Simulation summary

DFT-PBEsol gives In2BAs3 (space group P3m1) a density of electronic states g(E) within roughly 0.2 eV on either side of the Fermi level of 0.069 states/eV per atom. DFT-PBEsol predicts that HfNb3Si4 (space group Pmmm) (at 16 GPa) has a density of electronic states g(E) within roughly 0.2 eV on either side of the Fermi level of 0.467 states/eV per atom. DFT-PBEsol predicts that RuCo3Si4 (space group R3) (-0.5% uniaxial strain along [1-100]) has a density of electronic states g(E) within roughly 0.2 eV on either side of the Fermi level of 0.600 states/eV per atom, a DOS spin polarization near E_F of -36.20 %, a maximum local spin moment of 0.249 μB, an energy relative to the unstrained structure of 0.250 meV/atom and a tension-positive uniaxial stress of -1.459 GPa. DFT (r2SCAN) gives TaW6Mo (space group R-3m) (+6.75% shear strain between [0001] and [1-100]) a density of electronic states g(E) within roughly 0.2 eV on either side of the Fermi level of 0.375 states/eV per atom, an energy relative to the unstrained structure of 36.09 meV/atom and a σ_shear of 10.29 GPa. DFT-PBE predicts that Rh6PbGe (space group P-6m2) has a density of electronic states g(E) within roughly 0.2 eV on either side of the Fermi level of 0.848 states/eV per atom. DFT (r2SCAN) gives PtNiAuZn (space group F-43m) (remark: doubtful) a density of electronic states g(E) within roughly 0.2 eV on either side of the Fermi level of 0.566 states/eV per atom. LDA (VWN) predicts that Cu2AuCl3 (space group P-3m1) (remark: doubtful) has a density of electronic states g(E) within roughly 0.2 eV on either side of the Fermi level of 0.201 states/eV per atom. DFT-PBE predicts that TiNbAlC (space group P-6m2) (+1% biaxial strain in the (0001) plane) has a density of electronic states g(E) within roughly 0.2 eV on either side of the Fermi level of 0.356 states/eV per atom. DFT-PBEsol predicts that ordered Sn0.625Si0.375 (space group P3m1) (at 2 GPa) has a density of electronic states g(E) within roughly 0.2 eV on either side of the Fermi level of 0.188 states/eV per atom. BLYP predicts that ZrTaSi2 (space group P2_1/m) has a density of electronic states g(E) within roughly 0.2 eV on either side of the Fermi level of 0.452 states/eV per atom. DFT-PBE predicts that ordered InP0.5Sb0.5 (space group R3m) (at 4 GPa) (remark: doubtful) has a density of electronic states g(E) within roughly 0.2 eV on either side of the Fermi level of 0.033 states/eV per atom. DFT (LDA) predicts that CoAl2 (space group P-3m1) (at 2 GPa) has a density of electronic states g(E) within roughly 0.2 eV on either side of the Fermi level of 0.649 states/eV per atom, a DOS spin polarization near E_F of 1.20 % and a maximum local spin moment of 0.212 μB. DFT (LDA) gives HfSi2C3 (space group P3m1) a density of electronic states g(E) within roughly 0.2 eV on either side of the Fermi level of 0.239 states/eV per atom. In experiments on CoPt (P4/mmm), the ordered moment is 1.7 μB (powder, for Co, neutron diffraction). DFT-PBE gives CoPt (space group Pm-3m) a density of electronic states g(E) within roughly 0.2 eV on either side of the Fermi level of 1.615 states/eV per atom, a DOS spin polarization near E_F of -83.43 % and a maximum local spin moment of 1.933 μB. DFT-PBE predicts that Ta3Sn (space group Pm-3m) has a density of electronic states g(E) within roughly 0.2 eV on either side of the Fermi level of 1.003 states/eV per atom. vdW-DF-cx predicts that Ge2SbGaTe5 (space group P3m1) has a density of electronic states g(E) within roughly 0.2 eV on either side of the Fermi level of 0.303 states/eV per atom. revPBE predicts that K4Cd2CS2 (space group P4/mmm) (at 0.5 GPa) has a density of electronic states g(E) within roughly 0.2 eV on either side of the Fermi level of 0.537 states/eV per atom. r2SCAN+rVV10 gives ReCl6 (space group R-3) (-3% uniaxial strain along [0001], other dimensions held) a density of electronic states g(E) within roughly 0.2 eV on either side of the Fermi level of 0.476 states/eV per atom, a DOS spin polarization near E_F of 99.88 %, a maximum local spin moment of 0.933 μB, an energy relative to the unstrained structure of 3.803 meV/atom and a tension-positive uniaxial stress of -1.548 GPa. PW91 gives HfTi2CN2 (space group P3m1) a density of electronic states g(E) within roughly 0.2 eV on either side of the Fermi level of 0.366 states/eV per atom. DFT (r2SCAN) gives Bi2FeAlO6 (space group C2/m) a density of electronic states g(E) within roughly 0.2 eV on either side of the Fermi level of 0.245 states/eV per atom and a DOS spin polarization near E_F of -53.69 %. Experimentally, Ba (Im-3m) has a shear modulus of 5 GPa, a Young's modulus of 13 GPa (bcc), a C11 of 12.6 GPa (single crystal), a C12 of 8 GPa (single crystal) and a C44 of 10 GPa (bcc). revPBE predicts that barium metal-I has a density of electronic states g(E) within roughly 0.2 eV on either side of the Fermi level of 1.322 states/eV per atom, a modulus of rigidity (Hill average) of 5.56 GPa, a Hill-averaged Young's modulus of 13.26 GPa, a C11 of 10.07 GPa, a C12 of 5.73 GPa and a C44 of 10.23 GPa. DFT (r2SCAN) gives MnSn (space group P4/mmm) a density of electronic states g(E) within roughly 0.2 eV on either side of the Fermi level of 0.762 states/eV per atom, a mean magnitude of the group velocity on the Fermi surface of 5.530 10⁵ m/s, a DOS spin polarization near E_F of -49.75 % and a maximum local spin moment of 3.790 μB. In the lab, unstrained LaSn3 (Pm-3m) shows a Young's modulus of 64 GPa (nanoindentation), a C11 of 70.5 GPa (295 K, inelastic neutron scattering), a C12 of 42 GPa (295 K, inelastic neutron scattering) and a C44 of 33.5 GPa (295 K, inelastic neutron scattering). DFT-PBE predicts that LaSn3 (lanthanum tristannide) (space group Pm-3m) (on the lattice of LaPb3) has a density of electronic states g(E) within roughly 0.2 eV on either side of the Fermi level of 0.688 states/eV per atom, a modulus of rigidity (Hill average) of 17.71 GPa, a Hill-averaged Young's modulus of 45.32 GPa, a C11 of 51.96 GPa, a C12 of 25.40 GPa and a C44 of 21.48 GPa. LDA (VWN) predicts that PtSSe (space group P21/m) (remark: doubtful) has a density of electronic states g(E) within roughly 0.2 eV on either side of the Fermi level of 0.172 states/eV per atom.